We ran GFN1-xTB (tight binding) on CuPt-type In0.5Ga0.5P (under biaxial strain of +2% in the (0001) plane) and found that its lowest ω_opt(Γ) (< 0 if imaginary) is 55.33 cm-1.
We ran rSCAN on strontium carbide-II (C2/c, monoclinic) (-3% axial strain in the [001] direction) (remark: doubtful) and found that its harmonic mean of the directional hole effective masses is 3.498 mₑ.
When ordered Sn0.5Si0.5C (P3m1, trigonal) is calculated with DFT (PBEsol), the heat of formation is 0.40 eV per atom.
We ran DFT (PBEsol) on lead vanadium oxide (PbVO3) (P4mm, tetragonal) (ferromagnetic order) and found that its heat of formation is -1.93 eV per atom.
We ran DFT-LDA on an isolated sheet of InScSe2Te (remark: doubtful) and found that its E_vac − E_CBM is 5.57 eV.
We ran rVV10 on iron telluride (Cmcm, orthorhombic) (at the lattice parameters of VTe) and found that its net magnetic moment μ is 0.00 μB per atom.
When titanium molybdenum silicide (TiMoSi2) (P2_1/m, monoclinic) is calculated with DFT-LDA, the near-Fermi-level density of states (DOS, window half-width ≈ 0.2 eV) is 0.554 states/eV per atom.
When YAlO3 (P63/mmc) is measured, the volume is 12.34 Å³/atom (diffraction). When YAlO3 (R-3c) is calculated with TPSS, the cell volume per atom is 10.2 A^3/atom.
We ran DFT-LDA on intermetallic AuAl (Fd-3m, cubic) (at the lattice parameters of LiAl) and found that its near-Fermi-level density of states (DOS, window half-width ≈ 0.2 eV) is 0.531 states/eV per atom and its ⟨vF⟩ is 7.532 10⁵ m/s.
We ran DFT (PBEsol) on ordered InP0.25As0.75 (Cm, monoclinic) and found that its heat of formation is -0.19 eV per atom.
When mercury indium sulfide (Hg3In2S6) (P3m1, trigonal) is calculated with rev-vdW-DF2, the cell length a is 4.116 angstrom, the lattice parameter c is 19.02 angstrom, the ρ is 6.091 g/cm3, the ⟨dNN⟩ is 2.544 angstrom, the minimum first-shell distance around S is 2.489 angstrom and the distance from S to its farthest first-shell neighbor is 2.736 angstrom.
We ran DFT (PBE) on Mn5B2P (I4/mcm) and found that its maximum atom-resolved spin moment is 1.740 Bohr magnetons.
When strontium hafnate (Amm2, orthorhombic) is calculated with PET-OMAD-S (machine-learned potential), the cell volume per atom is 13.8 A^3/atom.
When Tl (P63/mmc) is measured, the volume is 28.57 Å³/atom (297 K, diffraction). We ran PET-OMAD-S (machine-learned potential) on Tl (Fm-3m) and found that its cell volume per atom is 28.5 A^3/atom.
We ran PBE+D3(BJ) on WSeTe (P-6m2, hexagonal) (+1.5% biaxial strain in (0001), no Poisson relaxation) (remark: doubtful) and found that its harmonic mean of the directional hole effective masses is 0.585 mₑ.
When ruthenium nickel silicide (RuNiSi4) (P4/mmm, tetragonal) is calculated with DFT (PBE), the near-Fermi-level density of states (DOS, window half-width ≈ 0.2 eV) is 0.355 states/eV per atom.